Computed values

Compound	Space group	System	Method	Result	experimental value
HfB$_2$O$_5$	P2$_1$/c	temperature: 300	Boltzmann equation in PET-MAD, on a structure that the potential relaxed and DFT didn't	mean lattice thermal conductivity at 300 K by the Boltzmann equation in a learned potential 10.70 W/(m K); mean lattice thermal conductivity with one isotope of each element at 300 K by the Boltzmann equation in a learned potential 10.81 W/(m K); mean width of the phonons, as a share of their frequency, at 300 K by the Boltzmann equation in a learned potential 0.91 %; share of the lattice thermal conductivity that is tunnelling between modes at 300 K by the Boltzmann equation in a learned potential 4.32 %; share of the heat-carrying phonons' scattering that is by four-phonon collisions at 300 K by the Boltzmann equation in a learned potential 1.8 %; free path beyond which half of the heat is carried at 300 K by the Boltzmann equation in a learned potential 76.2 nm	-
platinum monoboride	P$\bar{3}$m1	-	DFT-r2SCAN	bulk modulus 212 GPa	-
V2O5	P4/nmm	-	DFT-r2SCAN	bulk modulus 54 GPa	V2O5 (Pmmn): bulk modulus 50 GPa
gallium selenide	P$\bar{6}$m2	-	QSGW with the vertex	band gap by QSGW with the vertex 2.17 eV; least direct gap by QSGW with the vertex 2.19 eV	band gap 2.0 eV (300 K), smallest direct gap 2.13 eV (10 K, quoted from Cingolani 1988)
Sr$_7$LaO$_8$	Fm$\bar{3}$m	-	DFT-PBEsol	phonon-limited resistivity at 300 K along the best direction 34.68 μΩ cm; ratio of the highest to the lowest resistivity by direction 1.00; phonon-limited resistivity at 77 K by Ziman's formula 2.87 μΩ cm; rise of the phonon-limited resistivity with temperature at 300 K 0.411 % per K; Drude lifetime of the electrons at 300 K 16.9 fs; plasma energy in PBEsol 2.89 eV	-
Ba$_2$PbTiO$_6$	P4mm	-	r²SCAN, without spin-orbit coupling, over all directions	mean electron mass 0.45 electron masses	-
Au$_2$SnGe	Pmmn	-	DFT-r2SCAN	volume 21.3 Å³ per atom	-
Fe2Se3S	P21	-	r²SCAN+rVV10	net moment 0.00 μB per atom	-